r2SCAN meta-GGA gives Pt4Si (P4/nmm, no. 129) a bulk modulus of 242 GPa.
r2SCAN meta-GGA predicts that the AlAsO3 (201) surface (Pnma, no. 62) (remark: perhaps lowered by a distortion) has a surface energy of 0.36 J/m².
r2SCAN meta-GGA predicts that Ba6ZrO8 (Fm-3m, no. 225) has a net magnetic moment of 0.00 μB per atom.
r2SCAN with spin-orbit coupling gives As3Te2S (P-3m1, no. 164) an inversion energy by r2SCAN (negative if inverted) of -0.25 eV.
r2SCAN+rVV10 predicts that BaCdSbP (I4/mmm) has a shear modulus of 32 GPa and a Young's modulus of 79 GPa.
a thermal average over PBEsol's bands (fitted to HSE06's, with spin-orbit coupling) gives CuAl3P2Te2 (P-4m2, no. 115) (remark: not converged) a holes' conductivity mass on HSE06's bands of 0.609 mₑ.
an optimally tuned hybrid with spin-orbit coupling predicts that ZrO2 (P42/nmc, no. 137) has a computed band gap of 6.17 eV. Experiment gives it a band gap of 5.8 eV (tetragonal).
r2SCAN, with a core hole gives Sn3O4 (P21/c, no. 14) a mean O 1s binding energy with a core hole of 529.17 eV and a range of the O 1s binding energies over the sites of 0.05 eV.
DD-RSH-CAM with spin-orbit coupling predicts that CaZn2Se3 (Cc, no. 9) has a computed excess of the least direct gap over the band gap by DD-RSH-CAM of 0.00 eV.
HSE06+D3 predicts that ThOSe (P4/nmm, no. 129) has a computed least direct gap of 1.39 eV, a computed band gap with spin-orbit coupling of 1.13 eV, a density of 9.88 g/cm³ and an energy above competing phases of -116 meV/atom. In the lab, it shows a band gap of 1.65 eV (single crystal, single-crystal optical absorption) and a density of 9.49 g/cm³ (PbFCl type, X-ray density, X-ray diffraction).
r2SCAN meta-GGA gives the HfAg3 (001) surface (P4/nmm, no. 129) a surface energy of 0.95 J/m².
r2SCAN meta-GGA gives the Ag2CdZn3Ga2Se8 (010) surface (P1, no. 1) a surface energy of 0.33 J/m².
HSE06 hybrid DFT predicts that Rb2GeSe3 (C2/m) has a formation energy of -0.98 eV per atom.
r2SCAN+rVV10 predicts that the ordered Sn0.25Ge0.75Te (11-20) surface (R3m, no. 160) has a surface energy of 0.42 J/m².
r2SCAN+U predicts that K4CoMo3O12 (P-1, no. 2) has a volume of 17.5 Å³ per atom.
DFT-LDA predicts that LiTi3Te6 (P-31m, no. 162) has a net magnetic moment of 0.00 μB per atom.
r2SCANh predicts that Pb3TiO5 (P21, no. 4) has a volume of 18.0 Å³ per atom.
r2SCAN meta-GGA predicts that double perovskite Ba2CaTeO6 has a density of 6.01 g/cm³, an energy above competing phases of -93 meV/atom and a cohesive energy of 5.18 eV/atom. Experimentally, it has a density of 6.04 g/cm³ (perovskite-type, X-ray density).
r2SCAN meta-GGA predicts that V3P (P42/n, no. 86) has a root-mean-square Fermi velocity of 1.58 10⁵ m/s, a plasma frequency along a of 1.81 eV, a plasma frequency along b of 1.81 eV and a plasma frequency along c of 1.73 eV.
r2SCAN meta-GGA predicts that YInN2 (Pmma, no. 51) has a net magnetic moment of 0.00 μB per atom.
r2SCANh, of the electrons alone, at long wavelengths gives Pr2Zr2O7 pyrochlore a birefringence of 0.000 and a refractive index of 2.057.
HSE06 hybrid DFT predicts that MgCd2Te3 (Cc, no. 9) has a lattice thermal conductivity along a at 300 K by the Boltzmann equation in HSE06 of 4.81 W/(m K), a lattice thermal conductivity along b at 300 K by the Boltzmann equation in HSE06 of 4.39 W/(m K), a lattice thermal conductivity along c at 300 K by the Boltzmann equation in HSE06 of 4.83 W/(m K), a free path beyond which half of the heat is carried at 300 K by the Boltzmann equation in HSE06 of 214.5 nm, a mean lattice thermal conductivity with one isotope of each element at 300 K by the Boltzmann equation in HSE06 of 4.70 W/(m K) and a share of the heat-carrying phonons' scattering that is by four-phonon collisions at 300 K by the Boltzmann equation in HSE06 of 19.0 %.
r2SCAN+rVV10 gives chalcopyrite BeSiAs2 (I-42d, no. 122) a lattice thermal conductivity in its best direction at 300 K by the Boltzmann equation in r2SCAN of 128.71 W/(m K).
r2SCAN meta-GGA gives clinopyroxene MgGeO3 (C2/c) a net magnetic moment of 0.00 μB per atom.
r2SCAN meta-GGA gives CaNiIn4 (Cmcm, no. 63) a formation energy of -0.38 eV per atom.
r2SCAN, for the best-conducting or the mean polarisation gives BaPdGe2 (Cmcm) (remark: above a zero of ε1 at 2.34 eV that is too damped to count) an energy of the lowest plasmon for the best-conducting or the mean polarisation of 11.90 eV.
r2SCAN+U predicts that Ba8Fe8O21 (P1, no. 1) has a density of 5.87 g/cm³ and an energy above competing phases of 22 meV/atom.
r2SCAN meta-GGA predicts that ScHf3 (Pm-3m) has a volume of 22.7 Å³ per atom.
r2SCANh predicts that Ra5Nb2O10 (Cmc21, no. 36) has a formation energy of -3.00 eV per atom.
r2SCAN, at 300 K with vibrations predicts that orthorhombic BaNb2O6 (C2221, no. 20) has a volume at 300 K with vibrations by r2SCAN of 13.94 Å³ per atom. As measured, it has a volume of 13.76 Å³/atom (diffraction).
isotropic Eliashberg theory in r2SCAN gives Li4CuGa3 (P-4m2, no. 115) a superconducting temperature by isotropic Eliashberg theory of 0.0 K.
r2SCAN meta-GGA predicts that the InSiO3 (10-11) surface (P-31m, no. 162) has a surface energy of 1.07 J/m².